Calculated properties

According to DFT-PBEsol, PbAl2SnO6 in R3 has an enthalpy of formation of -2.1 eV atom⁻¹.

According to DFT (LDA), a neutral As-on-Ga antisite (site 2 of 6) in Ga6P5As in P3m1 (36-atom cell, from the pure elements) (remark: doubtful: it includes the strain energy of another functional's geometry) has a defect formation energy of 2.3 eV.

In experiments on RbLiO (Pnma), the volume is 17.11 Å³/atom (diffraction). At the DFT-PBE level, RbLiO in Pnma shows an atomic volume of 18 Å3/atom.

According to DFT-PBE, the (110) surface of chalcopyrite AgGaS2 in I-42d (5.9 Å film) has an ionisation energy of 5.9 eV.

At the DFT-PBEsol level, a (100)-oriented Si2CN4 surface in Aea2 (8.3 Å thick layer) shows an avg. NN distance rNN of 1.478 Å, a film thickness measured between the outermost atomic centers of 6.790 Å and a minimum interatomic distance of 1.199 Å.

At the DFT-PBEsol level, a neutral aluminum vacancy (next to 3 As and 1 P) in ordered AlP0.5As0.5 in R3m (28-atom simulation cell) shows an average outward relaxation of the first-neighbor shell around the defect of -0.238 Å and a largest atomic shift in the host crystal of 0.318 Å.

At the DFT (LDA) level, quasi-skutterudite Ca3Rh4Sn13 shows an enthalpy of formation of -0.6 eV atom⁻¹.

At the rev-vdW-DF2 level, a (100)-oriented HfSiO surface in P4/nmm (4.9 Å thick layer) (remark: doubtful: it includes the strain energy of another functional's geometry) shows a γ_surf of 1.6 J/m2.